{"compound": "Chevrel-phase Mo₆PbS₈", "method": "r2SCAN", "remark": "the magnetic order is undecided", "largest atomic moment [μB]": 0.12, "magnetisation [T]": 0.06, "size of the spin polarisation at Fermi level [%]": 11, "lead of parallel spins over the best other order [meV per magnetic atom]": 1}
{"compound": "pyrochlore iridate Ir₂Nd₂O₇ (110) surface", "method": "r2SCAN", "surface energy [J/m2]": 1.49}
{"compound": "ordered Ga₂Sn₀.₂₅Si₁.₇₅O₇", "space_group": "P1, No. 1", "method": "r2SCAN", "bulk modulus [GPa]": 118}
{"compound": "Ti6AuZn", "space_group": "Pm-3", "method": "r2SCAN", "bulk modulus [GPa]": 129}
{"compound": "Sn₄Ag₄Nd₃ (114) surface", "space_group": "Immm, No. 71", "method": "r2SCAN", "surface energy [J/m2]": 1.01}
{"compound": "LaCo4Ni", "space_group": "P-6m2", "method": "r2SCAN", "largest atomic moment [μB]": 1.82, "magnetisation [T]": 0.88, "size of the spin polarisation at Fermi level [%]": 61, "lead of parallel spins over the best other order [meV per magnetic atom]": 37}
{"compound": "SnAlPd (331) surface", "space_group": "F4̄3m, No. 216", "method": "r2SCAN", "surface energy [J/m2]": 1.02}
{"compound": "Cu₃CoZr₄", "space_group": "Pmm2, No. 25", "method": "r2SCAN", "net magnetic moment [μB/atom]": 0.00}
{"compound": "Sb₃Te (021) surface", "space_group": "Cmcm, No. 63", "method": "r2SCAN+rVV10", "surface energy [J/m2]": 0.33}
{"compound": "VO₅As", "space_group": "P2₁/c, No. 14", "method": "G₀W₀@r2SCAN (with r2SCAN's spin-orbit coupling added)", "calculated least direct gap by G0W0 with spin-orbit coupling [eV]": 4.40, "calculated excess of the least direct gap over the band gap by G0W0 with spin-orbit coupling [eV]": 0.02}
{"compound": "AlNi₂Ho₂", "space_group": "Immm, No. 71", "method": "r2SCAN", "remark": "4f moments left out", "net magnetic moment [μB/atom]": 0.00}
{"compound": "hexagonal Fe₃Ge (0001) surface", "method": "r2SCAN", "work function [eV]": 4.70}
{"compound": "CuPtMg₄ (110) surface", "space_group": "I422, No. 97", "method": "RPBE", "adsorption energy of H by RPBE [eV]": -0.20}
{"compound": "thortveitite-type V₂Cd₂O₇", "method": "r2SCAN", "calculated band gap [eV]": 2.85}
{"compound": "Mn₄LiO₈", "space_group": "P2₁2₁2₁, No. 19", "measured": "Mn4LiO8 (P213): volume = 10.42 Å³/atom (293 K, diffraction)", "method": "r2SCAN+U", "volume [Å³/atom]": 10.5}
{"compound": "BiMg₂O₆As", "space_group": "Cmcm, No. 63", "method": "r2SCAN", "electronic permittivity by r2SCAN": 3.44}
{"compound": "HfY₄N₅", "space_group": "Immm, No. 71", "method": "r2SCAN", "net magnetic moment [μB/atom]": 0.00}
{"compound": "Ti8O", "space_group": "P-3m1", "method": "r2SCAN", "volume [Å³/atom]": 15.6}
{"compound": "MoZrN", "space_group": "P4/nmm, No. 129", "system": "neutral N vacancy (V(N)), N-rich", "method": "r2SCAN", "formation energy [eV]": 3.62}
{"compound": "AlCu₇ (331) surface", "space_group": "Fm3̄m, No. 225", "method": "r2SCAN", "surface energy [J/m2]": 1.77}
{"compound": "In₂MgN₂", "space_group": "R3̄m, No. 166", "method": "HSE06", "calculated least direct gap [eV]": 1.13, "calculated band gap with spin-orbit coupling [eV]": 1.06}
{"compound": "Pd₆UY", "space_group": "P4/mmm, No. 123", "method": "r2SCAN", "energy of the cheapest swap of two unlike atoms [eV]": -0.02}
{"compound": "lautite (CuAsS)", "space_group": "Pnma, No. 62", "method": "PBEsol", "shear modulus [GPa]": 32, "Young's modulus [GPa]": 86}
{"compound": "MgZr2N3", "space_group": "C2/m", "system": "slab: large", "method": "RPBE", "adsorption energy of CO by RPBE [eV]": -0.246}
{"compound": "W23Rh48Ge", "space_group": "Pm", "method": "r2SCAN", "volume [Å³/atom]": 14.3}
{"compound": "CaB₂C₂", "space_group": "I4/mcm, No. 140", "method": "r2SCAN+rVV10", "shear modulus [GPa]": 105, "Young's modulus [GPa]": 254}
{"compound": "In4SbAs3", "space_group": "P-43m", "method": "PBEsol", "volume [Å³/atom]": 29.8}
{"compound": "La₄Sb₃Cl", "space_group": "I4/mmm, No. 139", "method": "r2SCAN+rVV10", "elongation of the equilibrium shape": 1.08, "flatness of the equilibrium shape": 1, "mean surface energy of the equilibrium shape [J/m²]": 0.65, "formation energy of a 5 nm particle [eV per atom]": -1.443, "share of the equilibrium shape on {001} [%]": 30}
{"compound": "LaBN₂", "space_group": "P1̄, No. 2", "method": "HSE06", "calculated band gap [eV]": 3.25}
{"compound": "BiLa₂O₅ (100) surface", "space_group": "P2₁/c, No. 14", "method": "r2SCAN", "work function [eV]": 4.30}
{"compound": "Al₄SiC₄", "space_group": "Pnma, No. 62", "method": "r2SCAN", "net magnetic moment [μB/atom]": 0.00}
{"compound": "Zn₃Rb₂F₈", "space_group": "C2/m, No. 12", "method": "r2SCAN+rVV10", "bulk modulus [GPa]": 50}